First-principles data

1. calcium gallium molybdenum oxide Ca2GaMoO6 (P2_1/c, No. 14): HSE06 highest Mo on-site moment magnitude within atom-centered spheres 0.51 Bohr magnetons
2. Mg-Zn compound Mg6Zn7 (R-3m, No. 166): r²SCAN avg. Bader vol. (Mg) 8.2 Å3, avg. Bader vol. (Zn) 23.0 Å3
3. C16H9N3O2 (Cc, No. 9): r2SCAN+rVV10 formation enthalpy -0.02 eV atom⁻¹
4. strontium cadmium bromide SrCd3Br8 (R-3m, No. 166): r2SCAN+rVV10 formation enthalpy -1.35 eV atom⁻¹
5. Mg3AuSn (Pmma): r²SCAN formation enthalpy -0.30 eV atom⁻¹
6. NaLiCO3 (P1, No. 1): r²SCAN volume per atom 10.7 A^3/atom [measured: volume = 10.78 Å³/atom (295 K, diffraction)]
7. Cs2PbCoBr6 (C2/m): r2SCAN+U+rVV10 formation enthalpy -1.35 eV atom⁻¹
8. Pd3Cu2Zn (P4/mmm): r²SCAN imaginary part of the interband dielectric function at 0.5 eV 11, imaginary part of the interband dielectric function at 0.75 eV 18, imaginary part of the interband dielectric function at 1 eV 30, imaginary part of the interband dielectric function at 1.25 eV 35, imaginary part of the interband dielectric function at 1.5 eV 29, imaginary part of the interband dielectric function at 2 eV 18
9. Au-Sn compound AuSn4 (I4_1/a, No. 88): r²SCAN formation enthalpy 0.08 eV atom⁻¹ [measured: AuSn4 (phase not stated): formation enthalpy = -9.25 kcal/mol, or -0.0802 eV/atom (298.15 K)]
10. Ba-Ir-Pd-Ga compound BaIrPdGa2 (P4/nmm, No. 129): r²SCAN density of states at the Fermi level with spin-orbit coupling 0.54 per eV per atom
11. strontium lead germanide Sr2PbGe2 (Cmmm, No. 65): r²SCAN per-atom electron population of the occupied Pb(6s) states 1.8, normalized first moment of the occupied Pb 6s projected density of states about E_F -8.35 eV, per-atom electron population of the occupied Pb(6p) states 3.1, normalized first moment of the occupied Pb 6p projected density of states about E_F -1.67 eV, per-atom electron population of the occupied Ge(4s) states 1.5, normalized first moment of the occupied Ge 4s projected density of states about E_F -8.48 eV
12. Li4NBr (R-3m, No. 166): r2SCAN+SOC valence-band spin splitting Δ_v 0.00 meV, spin-splitting parameter α of the valence band 0.00 eV Å, spin-orbit-induced spin splitting in the conduction band 0.00 meV, conduction-band spin-splitting coefficient α 0.00 eV Å